According to PBE+U, F<sub>7</sub>K<sub>3</sub>Mn [P4/mbm] has an energy of formation of -2.91 eV/atom.
At the LDA level, AsIn<sub>4</sub>N<sub>3</sub> [P-43m] (-1.5% uniaxial deformation along [001]) shows a volume of 17.8 Å³/atom.
According to LAK, NiAs-type MoN [P6<sub>3</sub>/mmc] (-4.5% uniaxial deformation along [1-100], cell otherwise fixed) has a density of states within about 0.2 eV of the Fermi level of 0.454 states/eV per atom and a mean Fermi velocity of 7.158 10⁵ m/s.
According to PET-OMat-S (machine-learned potential), ordered Zr<sub>0.5</sub>Ti<sub>0.5</sub>N [P4/mmm] has an energy relative to the C2/m structure of 20.79 meV/atom.
At the rev-vdW-DF2 level, Ge<sub>2</sub>S<sub>5</sub>Sc<sub>2</sub> [P-3m1] shows a calculated band gap of 0.97 eV.
According to PBEsol, Ba<sub>6</sub>FIn<sub>2</sub>N [Fm-3m] (-3.6% uniaxial deformation along [001]) has a density of states within about 0.2 eV of the Fermi level of 0.870 states/eV per atom, an energy relative to the unstrained cell of 5.075 meV/atom and a uniaxial stress, positive in tension of -1.452 GPa.
At the LDA level, MoSeTe [P6<sub>3</sub>mc] shows a mean electron mass of 0.49 m_e.
According to PW91, hexagonal GaP (+2.4% uniaxial deformation along [11-20]) has a hole mass (harmonic mean over directions) of 0.257 m_e. As measured, unstrained GaP (F-43m) has a hole mass of 0.6 m_e (weighted average).
At the PBE level, rock-salt CrN [Fm-3m] (on the lattice of VN) shows a density of states within about 0.2 eV of the Fermi level of 1.189 states/eV per atom, a mean Fermi velocity of 2.172 10⁵ m/s, a spin polarisation near the Fermi level of 70.02 % and a largest spin moment on one atom of 2.374 μB. Experimentally, unstrained CrN (Fm-3m) has an ordered moment of 2.4 μB (for Cr, in the orthorhombic phase below the Néel point, by neutron diffraction).
According to EAM (force field), AgAlCuPt [Pmmm] (+3.6% uniaxial deformation along [001]) (remark: doubtful: it relaxed to a cell whose proportions differ from the given one's by over 8%) has a volume of 14.7 Å³/atom.
According to PBEsol, CaHfIrO<sub>6</sub>Sr [I-4] (+2.25% uniaxial deformation along [100]) has a density of states within about 0.2 eV of the Fermi level of 0.455 states/eV per atom, a spin polarisation near the Fermi level of -44.91 %, a largest spin moment on one atom of 0.503 μB, an energy relative to the unstrained cell of 3.060 meV/atom and a uniaxial stress, positive in tension of 3.615 GPa.
At the PET-OMat-S (machine-learned potential) level, NbRu [P4/mmm] (remark: without LO-TO splitting) shows a top optical phonon of 148 cm-1.
According to r2SCAN, CrGe<sub>3</sub>La [P6<sub>3</sub>/mmc] (-1.5% uniaxial deformation along [11-20]) has a density of states within about 0.2 eV of the Fermi level of 0.393 states/eV per atom, a spin polarisation near the Fermi level of 33.16 % and a largest spin moment on one atom of 2.363 μB. Experiment gives unstrained CrGe3La (hexagonal perovskite, P63/mmc) an ordered moment of 1.4 μB (for Cr, 5 K, neutron powder diffraction).
According to r2SCAN, HfO<sub>4</sub>Si [F-43m] has a volume of 23.2 Å³/atom. Measurements on HfO4Si (I41/amd) find a volume of 10.73 Å³/atom (diffraction).
According to PBE, In5P2As2Sb [I-4m2] has a volume of 29.8 Å³/atom.
At the r2SCAN level, L12-ordered Au<sub>3</sub>Cu (+2% uniaxial deformation along [001], cell otherwise fixed) shows a mean distance to the nearest neighbour of 2.838 Å, a shortest distance from Cu to its first shell of neighbours of 2.838 Å and a longest distance from Cu to its first shell of neighbours of 2.866 Å.
According to GLLB-SC, ordered Mg<sub>0.5</sub>Cd<sub>0.5</sub>Te [R3m] ((0001) plane strained biaxially by -2%) has a mean electron mass of 0.15 m_e.
According to r2SCAN, Ga<sub>3</sub>O<sub>6</sub>Y [R3] has an energy of formation of -2.46 eV/atom.
According to PBEsol, CSi2O6 [C2] has an energy of formation of -2.22 eV/atom.
At the PBEsol level, O<sub>6</sub>Pb<sub>2</sub>TiZr [P4/mmm] shows an energy of formation of -2.46 eV/atom.
At the PBEsol level, Ba<sub>2</sub>LuO<sub>6</sub>Ru [Fm-3m] (remark: not the ground state) shows a volume of 13.9 Å³/atom. When it is measured, the volume is 14.15 Å³/atom (diffraction).
At the PBE+D3(BJ) level, Se<sub>4</sub>SnV [P3m1] shows a volume of 22.6 Å³/atom.
According to r2SCAN, AlAs<sub>2</sub>K<sub>2</sub>Na [Ibam] has a volume of 27.1 Å³/atom.
According to PBEsol, HfN<sub>6</sub>NbZr<sub>4</sub> [Cm] ((001) plane strained biaxially by -3%) has a density of states within about 0.4 eV of the Fermi level of 0.316 states/eV per atom, an energy relative to the unstrained cell of 42.74 meV/atom and a mean in-plane stress, positive in tension of -20.73 GPa.
At the GW (G0W0 from PBE) level, MoSSe [P-6m2] (external pressure of 1 GPa) shows a calculated smallest direct gap of 1.411 eV.
According to MACE-MPA-0 (machine-learned potential), ordered In<sub>0.5</sub>Al<sub>1.5</sub>O<sub>3</sub> [R3] (R3 ordering, 50% unlike pairs) has a volume of 9.7 Å³/atom.
At the PET-OMAD-S (machine-learned potential) level, BiN<sub>2</sub>PSr<sub>6</sub> [Fm-3m] shows a longitudinal speed of sound in a polycrystal of 4.500 km/s, a transverse speed of sound in a polycrystal of 2.946 km/s and an elastic Debye temperature of 323.0 K.
At the PBE level, CGaMg<sub>3</sub> [Pm-3m] shows an energy of formation of 0.11 eV/atom.
At the PBEsol level, bismutocolumbite (BiNbO<sub>4</sub>) (sheared by +4.5% between the [100] and [010] axes) shows a hole mass (harmonic mean over directions) of 2.525 m_e, an energy relative to the unstrained cell of 2.357 meV/atom and a shear stress of 1.254 GPa.
According to AM05, O<sub>6</sub>PbSrTi<sub>2</sub> [Fm-3m] (-1% uniaxial deformation along [001]) has a calculated band gap of 1.87 eV. When Pb0.5Sr0.5TiO3 (alloy) is measured, the optical gap is 3.55 eV (film).
At the LDA level, GeI<sub>3</sub>Tl [R3m] (remark: without LO-TO splitting) shows a top optical phonon of 125 cm-1.
According to MACE-MPA-0 (machine-learned potential), Cs<sub>4</sub>S<sub>3</sub>SnTe [R3m] has a volume of 46.7 Å³/atom.